{"compound": "half-Heusler MnPtSn", "method": "DFT (PBEsol)", "density of states N(E) averaged over approximately E_F ± 0.2 eV [states/eV per atom]": 0.651, "mean Fermi speed [10⁵ m/s]": 5.179, "spin polarization around the Fermi energy [%]": -23.95, "largest on-site spin moment [μ_B]": 3.669, "observed": "ordered moment = 3.52 μB (cubic half-Heusler, for Mn, 2 K, powder neutron diffraction)"}
{"compound": "ferroelectric LiO₃Ta", "method": "SCAN", "remark": "doubtful: it includes the strain energy of another functional's geometry", "heat of formation [eV/atom]": -3.0, "observed": "formation enthalpy = -1416 kJ/mol (rhombohedral, powder, 298 K, oxide melt solution calorimetry with thermochemical cycle)"}